Computed values

| compound | space group | case | method | remark | volume [Å^3/atom] | measured |
|---|---|---|---|---|---|---|
| Sc4C3P | R-3m | - | PET-OMat-S (machine-learned potential) | - | 14 | - |
| NbWB2 | Amm2 | - | DFT (PBEsol) | - | 11 | - |
| BaAu2F12 | P-4m2 | - | HSE06+D3 | - | 18 | - |
| CoPdO3 | R3c | - | DFT (PBEsol) | - | 10 | - |
| BaGdO6I | P312 | - | SCAN+rVV10 | - | 17 | - |
| MoSe2 (molybdenum diselenide) | P-6m2 | - | rev-vdW-DF2 | - | 22 | - |
| TaNb3As2P2 | Cm | (001) biaxial strain, ε = +0.75% | DFT (r2SCAN) | - | 17 | - |
| HfZr2GeO8 | Cmmm | - | DFT (r2SCAN) | - | 12 | - |
| Ga5N4P | I-4m2 | (001) biaxial strain, ε = -0.5% | SevenNet-0 (machine-learned potential) | - | 13 | - |
| Zn2SbV3O8 | R-3m | - | DFT (PBEsol) | not the ground state | 11 | - |
| high-temperature trivanadium pentoxide | - | under an applied pressure of 7.5 GPa | PET-OMat-S (machine-learned potential) | - | 10 | V3O5 (C2/c) at ambient pressure: volume 10.17 Å³/atom (diffraction) |
| CsLaPb2O6 | P4/mmm | - | SevenNet-0 (machine-learned potential) | - | 16 | - |
| AuAlO2 | R3m | - | DFT (PBEsol) | - | 13 | - |
| BaSrRh2O6 | P3m1 | (0001) biaxial strain, ε = +3.6% | PET-OMat-S (machine-learned potential) | - | 16 | - |
| VMo8 | I4/mmm | - | HSE03 | - | 15 | - |
| Pb3S2Te | C2/c | - | PET-OMat-S (machine-learned potential) | - | 30 | - |
| InGaZnO4 (IGZO) | R3m | (11-20) biaxial strain, ε = -1.5% | DFT (r2SCAN) | - | 12 | - |
| CuMnGaS3 | P1 | all spins aligned parallel | DFT (PBEsol) | - | 19 | - |
| La2YO2 | I4/mmm | uniaxial strain ∥ [100]: +1.2% | DFT (PBEsol) | - | 28 | - |
| Sr2AuZn | P2_1/m | - | DFT (r2SCAN) | - | 30 | - |
| Ru2Al3Ga | C2 | - | TPSS | - | 14 | - |
| CoAg8 | I4/mmm | - | EAM (force field) | - | 16 | - |
| WRu4Co3 | Cmm2 | under an applied pressure of 1.5 GPa | DFT (PBEsol) | - | 12 | - |
| Cu2MnSiSSe3 | Cm | - | PBEsol+U | - | 21 | - |